Calculations on Sr4MnTiO8 [Cmmm] with r²SCAN+U yield a largest spin moment within a sphere of 2.56 μB.

Calculations on La2MnPd9 [P4/mmm, tetragonal] with r²SCAN yield a largest spin moment within a sphere of 4.28 μB.

Calculations on Sr4CaRu3O12 [Im-3m, cubic] with r²SCAN yield a largest spin moment within a sphere of 1.39 μB.

With r²SCAN, we obtain for MgNiPd2 [P4/mmm, tetragonal] a largest spin moment within a sphere of 0.85 μB.

With r²SCAN+rVV10, we obtain for LaMnInS3 [P2_1/m, monoclinic] a largest spin moment within a sphere of 4.02 μB.

Calculations on UCrC2 [Pnma, orthorhombic] with r²SCAN yield a largest spin moment within a sphere of 1.49 μB and a best other order less best altermagnet of -66 meV per magnetic atom.

With r²SCAN, we obtain for Li2CuF5 [C2/c, monoclinic] a largest spin moment within a sphere of 1.20 μB and a best other order less best altermagnet of -0.6 meV per magnetic atom.

With r²SCAN+U, we obtain for LiAc3Mn2O9 [P-3m1, trigonal] a largest spin moment within a sphere of 2.51 μB.

With r²SCAN, we obtain for MnFe2Ga3 [Cmmm, orthorhombic] a largest spin moment within a sphere of 3.28 μB.

Calculations on GdCrPoO6 [P-31c, trigonal] with r²SCAN yield a largest spin moment within a sphere of 6.87 μB and a best other order less best altermagnet of -35 meV per magnetic atom.

Calculations on USe2Br2 [P-1, triclinic] with r²SCAN+rVV10 yield a largest spin moment within a sphere of 2.03 μB.

Calculations on Sr2TaVO6 [I4/m] with r²SCAN+U yield a largest spin moment within a sphere of 1.47 μB.

Calculations on Sr2RhSnO6 [P2_1/c, monoclinic] with r²SCAN yield a largest spin moment within a sphere of 0.48 μB and a best other order less best altermagnet of -7.9 meV per magnetic atom.

With r²SCAN, we obtain for Rb2TcClF5 [I4mm] a largest spin moment within a sphere of 1.69 μB.

Calculations on Ba3YNb2O9 [P-3m1] with r²SCAN yield a largest spin moment within a sphere of 0.16 μB.

With r²SCAN+U, we obtain for CaFeF5 [C2/c, monoclinic] a largest spin moment within a sphere of 4.05 μB and a best other order less best altermagnet of -0.3 meV per magnetic atom.

Calculations on Ti2FeNiIr2Ga2 [P-4m2] with r²SCAN yield a largest spin moment within a sphere of 1.93 μB.

Calculations on YCo4B4 [P42/nmc] with r²SCAN yield a largest spin moment within a sphere of 0.79 μB and a best other order less best altermagnet of -32 meV per magnetic atom.

Calculations on MnBr2Cl2 [C2/c, monoclinic] with r²SCAN+U+rVV10 yield a largest spin moment within a sphere of 3.79 μB.

With r²SCAN+rVV10, we obtain for Na3USn2Te6 [C2/m, monoclinic] a largest spin moment within a sphere of 1.81 μB.

With r²SCAN, we obtain for K2RhTe3O12 [R-3m, rhombohedral] a largest spin moment within a sphere of 0.50 μB.

Calculations on Ti2Mn2RhIrGa2 [P-4m2, tetragonal] with r²SCAN yield a largest spin moment within a sphere of 3.68 μB.

Calculations on SrFe2Al3 [Cmcm, orthorhombic] with r²SCAN yield a largest spin moment within a sphere of 2.54 μB and a best other order less best altermagnet of -367 meV per magnetic atom.

Calculations on KCo(SO4)2 [P-1] with r²SCAN+U yield a largest spin moment within a sphere of 3.05 μB.

Calculations on Ra2UAmO6 [C2/m] with r²SCAN+U yield a largest spin moment within a sphere of 5.31 μB and a best other order less best altermagnet of -9.7 meV per magnetic atom.

With r²SCAN, we obtain for VIrGa [Cmcm, orthorhombic] a largest spin moment within a sphere of 1.14 μB.

Calculations on NiCrTe4 [P2/m, monoclinic] with r²SCAN+rVV10 yield a largest spin moment within a sphere of 2.98 μB.

With r²SCAN+U, we obtain for Sr3Fe2O5Cl2 [I4/mmm] a largest spin moment within a sphere of 3.76 μB. In the lab, Sr3Fe2O5Cl2 (I4/mmm) shows an ordered moment of 4.4 μB (for Fe, at a low temperature, by neutron diffraction, on a powder).

With r²SCAN+rVV10, we obtain for Tl2U3Te6 [C2/m, monoclinic] a largest spin moment within a sphere of 2.54 μB.

Calculations on AcRhTcO6 [P312, trigonal] with r²SCAN yield a largest spin moment within a sphere of 0.73 μB.

Calculations on Rb2RhO4 [C2/m, monoclinic] with r²SCAN yield a largest spin moment within a sphere of 0.34 μB.

Calculations on Rb2NpO4 [I4/mmm, tetragonal] with r²SCAN+U yield a largest spin moment within a sphere of 0.96 μB.